Relaxed structures from a DFT study of interstitial Pd in Si (Fd-3m); neutral

They can include metastable forms, forms that only their symmetry keeps from distorting, and reference structures, such as a clean host or a free molecule. Many lattices were held, and may come from another functional.

A supercell with the defect (1 Pd and 64 Si atoms), relaxed in r2SCAN:
65
Lattice="0 0 10.8796 0 -10.8796 0 10.8796 0 0" pbc="T T T"
Si 0.738 -10.258 0.736
Si 6.119 -10.203 0.683
Si 3.402 -7.477 0.683
Si 8.783 -7.422 0.736
Si 0.684 -4.758 0.683
Si 6.112 -4.752 0.675
Si 3.409 -2.049 0.675
Si 8.837 -2.042 0.683
Si 4.759 -8.839 2.04
Si 2.04 -6.118 2.041
Si 4.759 -3.399 2.042
Si 10.199 -3.399 2.04
Si 7.478 -0.68 2.041
Si 10.199 -8.838 2.061
Si 7.441 -6.082 2.078
Si 2.076 -0.716 2.077
Si 3.409 -10.196 3.407
Si 8.837 -10.203 3.4
Si 0.684 -7.477 3.401
Si 6.112 -7.485 3.408
Si 3.4 -4.76 3.399
Si 8.845 -4.752 3.408
Si 0.676 -2.049 3.408
Si 6.121 -2.04 3.399
Si 2.038 -8.839 4.761
Si 7.479 -8.839 4.761
Si 4.759 -6.117 4.761
Si 10.199 -6.12 4.761
Si 2.04 -3.399 4.761
Si 7.477 -3.399 4.76
Si 4.759 -0.68 4.76
Si 10.199 -0.678 4.761
Si 0.684 -10.204 6.117
Si 6.111 -10.196 6.11
Si 3.409 -7.485 6.11
Si 8.837 -7.477 6.117
Si 0.676 -4.752 6.11
Si 6.121 -4.761 6.119
Si 3.4 -2.04 6.119
Si 8.845 -2.049 6.11
Si 2.076 -6.082 7.443
Si 7.441 -0.717 7.443
Si 4.759 -8.839 7.481
Si 10.198 -8.839 7.459
Si 7.478 -6.118 7.48
Si 4.759 -3.399 7.479
Si 10.199 -3.399 7.481
Si 2.04 -0.679 7.48
Si 8.782 -10.259 8.78
Si 3.402 -10.203 8.835
Si 6.119 -7.477 8.835
Si 0.738 -7.422 8.782
Si 3.409 -4.752 8.843
Si 8.837 -4.758 8.835
Si 0.684 -2.042 8.835
Si 6.111 -2.049 8.843
Si 2.06 -8.838 10.201
Si 7.458 -8.839 10.2
Pd 10.197 -8.841 10.196
Si 4.759 -6.12 10.2
Si 10.199 -6.097 10.201
Si 2.038 -3.399 10.2
Si 7.479 -3.399 10.2
Si 4.759 -0.678 10.2
Si 10.198 -0.701 10.2

A supercell with the defect (1 Pd and 216 Si atoms), relaxed in r2SCAN:
217
Lattice="0 0 16.3194 0 -16.3194 0 16.3194 0 0" pbc="T T T"
Si 0.74 -15.699 0.739
Si 6.121 -15.64 0.68
Si 11.557 -15.644 0.684
Si 3.403 -12.916 0.684
Si 8.839 -12.92 0.68
Si 14.22 -12.86 0.739
Si 0.684 -10.197 0.684
Si 6.121 -10.198 0.68
Si 11.546 -10.186 0.677
Si 3.402 -7.479 0.68
Si 8.836 -7.476 0.68
Si 14.279 -7.479 0.68
Si 0.68 -4.761 0.68
Si 6.124 -4.764 0.68
Si 11.558 -4.762 0.68
Si 3.414 -2.054 0.677
Si 8.838 -2.042 0.68
Si 14.275 -2.043 0.684
Si 4.762 -14.278 2.041
Si 10.197 -14.28 2.041
Si 2.041 -11.558 2.042
Si 7.479 -11.559 2.041
Si 4.76 -8.839 2.04
Si 10.191 -8.831 2.043
Si 15.64 -8.837 2.041
Si 2.04 -6.12 2.041
Si 7.479 -6.12 2.041
Si 12.919 -6.119 2.041
Si 4.768 -3.408 2.043
Si 10.199 -3.4 2.04
Si 15.638 -3.402 2.041
Si 7.479 -0.68 2.041
Si 12.918 -0.681 2.042
Si 15.639 -14.279 2.062
Si 12.878 -11.518 2.082
Si 2.081 -0.721 2.082
Si 3.414 -15.637 3.414
Si 8.838 -15.64 3.401
Si 14.275 -15.644 3.403
Si 0.684 -12.916 3.403
Si 6.121 -12.92 3.401
Si 11.546 -12.922 3.414
Si 3.401 -10.199 3.401
Si 8.838 -10.199 3.401
Si 14.282 -10.186 3.414
Si 0.68 -7.479 3.401
Si 6.12 -7.48 3.4
Si 11.559 -7.478 3.401
Si 3.401 -4.762 3.401
Si 8.84 -4.76 3.4
Si 14.28 -4.762 3.401
Si 0.678 -2.054 3.414
Si 6.122 -2.041 3.401
Si 11.559 -2.041 3.401
Si 2.041 -14.278 4.763
Si 7.479 -14.279 4.762
Si 12.918 -14.28 4.763
Si 4.76 -11.559 4.761
Si 10.191 -11.557 4.768
Si 15.64 -11.558 4.763
Si 2.04 -8.839 4.761
Si 7.478 -8.839 4.761
Si 12.917 -8.831 4.768
Si 4.76 -6.121 4.761
Si 10.199 -6.119 4.761
Si 15.639 -6.12 4.762
Si 2.042 -3.408 4.768
Si 7.48 -3.4 4.761
Si 12.919 -3.4 4.761
Si 4.768 -0.682 4.768
Si 10.199 -0.68 4.761
Si 15.638 -0.681 4.763
Si 0.68 -15.64 6.12
Si 6.124 -15.64 6.123
Si 11.558 -15.64 6.121
Si 3.402 -12.92 6.121
Si 8.836 -12.92 6.123
Si 14.279 -12.92 6.12
Si 0.68 -10.198 6.121
Si 6.12 -10.2 6.119
Si 11.559 -10.199 6.122
Si 3.4 -7.48 6.119
Si 8.84 -7.48 6.12
Si 14.28 -7.476 6.123
Si 0.68 -4.764 6.123
Si 6.12 -4.76 6.12
Si 11.56 -4.76 6.119
Si 3.401 -2.041 6.122
Si 8.84 -2.04 6.119
Si 14.28 -2.042 6.121
Si 4.761 -14.279 7.48
Si 10.198 -14.279 7.48
Si 15.639 -14.279 7.48
Si 2.04 -11.559 7.48
Si 7.479 -11.558 7.48
Si 12.919 -11.559 7.48
Si 4.76 -8.839 7.479
Si 10.199 -8.839 7.481
Si 15.639 -8.838 7.48
Si 2.041 -6.12 7.48
Si 7.479 -6.12 7.48
Si 12.918 -6.12 7.48
Si 4.76 -3.4 7.481
Si 10.199 -3.4 7.479
Si 15.639 -3.401 7.48
Si 2.04 -0.68 7.48
Si 7.479 -0.681 7.48
Si 12.919 -0.68 7.48
Si 3.402 -15.64 8.838
Si 8.836 -15.64 8.836
Si 14.279 -15.64 8.839
Si 0.68 -12.92 8.839
Si 6.124 -12.92 8.836
Si 11.558 -12.92 8.838
Si 3.401 -10.199 8.837
Si 8.84 -10.2 8.839
Si 14.28 -10.198 8.838
Si 0.68 -7.476 8.836
Si 6.12 -7.48 8.839
Si 11.56 -7.48 8.839
Si 3.4 -4.76 8.839
Si 8.84 -4.76 8.839
Si 14.28 -4.764 8.836
Si 0.68 -2.042 8.838
Si 6.12 -2.04 8.839
Si 11.559 -2.041 8.837
Si 2.041 -14.28 10.197
Si 7.479 -14.279 10.198
Si 12.918 -14.278 10.197
Si 4.768 -11.557 10.192
Si 10.199 -11.559 10.199
Si 15.638 -11.558 10.197
Si 2.042 -8.831 10.192
Si 7.48 -8.839 10.199
Si 12.919 -8.839 10.199
Si 4.76 -6.119 10.199
Si 10.199 -6.121 10.199
Si 15.639 -6.12 10.198
Si 2.04 -3.4 10.199
Si 7.478 -3.4 10.199
Si 12.917 -3.408 10.192
Si 4.76 -0.68 10.199
Si 10.191 -0.682 10.192
Si 15.64 -0.681 10.197
Si 11.546 -15.637 11.545
Si 3.414 -12.922 11.545
Si 0.678 -10.186 11.545
Si 14.282 -2.054 11.545
Si 0.684 -15.644 11.556
Si 6.121 -15.64 11.558
Si 8.838 -12.92 11.558
Si 14.275 -12.916 11.556
Si 6.122 -10.199 11.558
Si 11.559 -10.199 11.558
Si 3.401 -7.478 11.558
Si 8.84 -7.48 11.559
Si 14.28 -7.479 11.558
Si 0.68 -4.762 11.558
Si 6.12 -4.76 11.559
Si 11.559 -4.762 11.558
Si 3.401 -2.041 11.558
Si 8.838 -2.041 11.558
Si 4.762 -14.28 12.919
Si 10.197 -14.278 12.919
Si 15.639 -14.279 12.897
Si 7.479 -11.559 12.919
Si 12.918 -11.558 12.918
Si 2.081 -11.518 12.878
Si 4.768 -8.831 12.917
Si 10.199 -8.839 12.92
Si 15.638 -8.837 12.919
Si 2.04 -6.119 12.919
Si 7.479 -6.12 12.919
Si 12.919 -6.12 12.919
Si 4.76 -3.4 12.92
Si 10.191 -3.408 12.917
Si 15.64 -3.402 12.919
Si 2.041 -0.681 12.918
Si 7.479 -0.68 12.919
Si 12.878 -0.721 12.878
Si 14.22 -15.699 14.22
Si 0.74 -12.86 14.22
Si 3.403 -15.644 14.275
Si 8.839 -15.64 14.279
Si 6.121 -12.92 14.279
Si 11.557 -12.916 14.275
Si 3.414 -10.186 14.282
Si 8.838 -10.198 14.279
Si 14.275 -10.197 14.275
Si 0.68 -7.479 14.279
Si 6.124 -7.476 14.279
Si 11.558 -7.479 14.279
Si 3.402 -4.762 14.279
Si 8.836 -4.764 14.279
Si 14.279 -4.761 14.279
Si 11.546 -2.054 14.282
Si 0.684 -2.043 14.275
Si 6.121 -2.042 14.279
Si 2.062 -14.279 15.64
Si 7.479 -14.279 15.64
Si 12.897 -14.279 15.64
Pd 15.639 -14.279 15.639
Si 4.762 -11.558 15.64
Si 10.197 -11.558 15.639
Si 15.639 -11.537 15.64
Si 2.041 -8.837 15.64
Si 7.479 -8.838 15.64
Si 12.918 -8.837 15.639
Si 4.761 -6.12 15.64
Si 10.198 -6.12 15.64
Si 15.639 -6.12 15.64
Si 2.041 -3.402 15.639
Si 7.479 -3.401 15.64
Si 12.918 -3.402 15.64
Si 4.762 -0.681 15.639
Si 10.197 -0.681 15.64
Si 15.639 -0.702 15.64

A supercell with the defect (1 Pd and 64 Si atoms), relaxed in HSE06 with r2SCAN's correction to the forces for the k-mesh:
65
Lattice="0 0 10.8634 0 -10.8634 0 10.8634 0 0" pbc="T T T"
Si 0.736 -10.243 0.734
Si 6.11 -10.189 0.681
Si 3.398 -7.466 0.681
Si 8.767 -7.408 0.738
Si 0.684 -4.752 0.681
Si 6.102 -4.744 0.673
Si 3.404 -2.045 0.673
Si 8.824 -2.041 0.681
Si 4.752 -8.825 2.037
Si 2.037 -6.109 2.038
Si 4.751 -3.393 2.039
Si 10.183 -3.394 2.037
Si 7.467 -0.679 2.038
Si 10.182 -8.824 2.06
Si 7.428 -6.07 2.077
Si 2.072 -0.715 2.076
Si 3.404 -10.18 3.402
Si 8.824 -10.189 3.395
Si 0.684 -7.466 3.395
Si 6.102 -7.474 3.403
Si 3.395 -4.754 3.393
Si 8.832 -4.744 3.403
Si 0.675 -2.046 3.402
Si 6.112 -2.038 3.393
Si 2.035 -8.825 4.753
Si 7.468 -8.825 4.753
Si 4.751 -6.108 4.754
Si 10.183 -6.111 4.753
Si 2.037 -3.394 4.753
Si 7.466 -3.393 4.754
Si 4.752 -0.679 4.753
Si 10.183 -0.677 4.753
Si 0.684 -10.19 6.106
Si 6.103 -10.18 6.1
Si 3.404 -7.474 6.102
Si 8.824 -7.466 6.107
Si 6.112 -4.754 6.11
Si 0.675 -4.745 6.1
Si 3.396 -2.038 6.109
Si 8.832 -2.046 6.101
Si 10.184 -8.826 7.446
Si 2.073 -6.071 7.432
Si 7.429 -0.715 7.432
Si 4.752 -8.825 7.47
Si 7.467 -6.109 7.469
Si 4.752 -3.394 7.468
Si 10.183 -3.394 7.47
Si 2.037 -0.679 7.469
Si 3.399 -10.189 8.821
Si 8.771 -10.244 8.768
Si 6.11 -7.466 8.822
Si 0.737 -7.412 8.768
Si 8.824 -4.752 8.821
Si 3.405 -4.745 8.83
Si 0.684 -2.041 8.821
Si 6.102 -2.047 8.83
Si 2.059 -8.826 10.184
Si 7.446 -8.825 10.186
Pd 10.18 -8.823 10.185
Si 4.752 -6.111 10.185
Si 10.182 -6.086 10.186
Si 2.035 -3.394 10.186
Si 7.468 -3.394 10.185
Si 4.752 -0.677 10.186
Si 10.184 -0.702 10.184

A supercell with the defect (1 Pd and 64 Si atoms), relaxed in PBEsol with r2SCAN's correction to the forces for the k-mesh:
65
Lattice="0 0 10.8716 0 -10.8716 0 10.8716 0 0" pbc="T T T"
Si 0.742 -10.255 0.739
Si 6.118 -10.195 0.681
Si 3.396 -7.472 0.681
Si 8.771 -7.411 0.741
Si 0.683 -4.758 0.681
Si 6.106 -4.747 0.672
Si 3.408 -2.049 0.672
Si 8.831 -2.038 0.681
Si 4.755 -8.832 2.036
Si 2.038 -6.113 2.04
Si 4.755 -3.396 2.041
Si 10.191 -3.396 2.036
Si 7.472 -0.679 2.04
Si 10.191 -8.832 2.051
Si 7.43 -6.071 2.082
Si 2.08 -0.721 2.08
Si 3.407 -10.187 3.406
Si 8.832 -10.195 3.395
Si 0.683 -7.473 3.395
Si 6.106 -7.481 3.406
Si 3.397 -4.757 3.396
Si 8.84 -4.747 3.406
Si 0.674 -2.048 3.406
Si 6.116 -2.039 3.396
Si 2.034 -8.832 4.757
Si 7.476 -8.832 4.757
Si 4.755 -6.112 4.757
Si 10.191 -6.118 4.757
Si 2.039 -3.396 4.757
Si 7.471 -3.396 4.757
Si 4.755 -0.68 4.757
Si 10.191 -0.675 4.757
Si 0.682 -10.195 6.116
Si 6.106 -10.187 6.105
Si 3.408 -7.482 6.104
Si 8.831 -7.472 6.116
Si 6.116 -4.757 6.115
Si 0.674 -4.748 6.105
Si 3.397 -2.038 6.115
Si 8.841 -2.049 6.104
Si 2.08 -6.073 7.432
Si 7.432 -0.721 7.432
Si 4.755 -8.832 7.478
Si 10.19 -8.832 7.462
Si 7.472 -6.113 7.474
Si 4.755 -3.396 7.473
Si 10.191 -3.396 7.478
Si 2.038 -0.679 7.475
Si 8.773 -10.256 8.77
Si 3.396 -10.195 8.83
Si 6.118 -7.473 8.83
Si 0.742 -7.413 8.77
Si 8.831 -4.758 8.829
Si 3.408 -4.748 8.838
Si 0.682 -2.038 8.83
Si 6.106 -2.048 8.838
Si 2.05 -8.832 10.193
Si 7.461 -8.832 10.193
Pd 10.19 -8.832 10.191
Si 4.755 -6.118 10.193
Si 10.191 -6.101 10.193
Si 2.034 -3.396 10.193
Si 7.476 -3.396 10.192
Si 4.755 -0.675 10.193
Si 10.19 -0.693 10.193
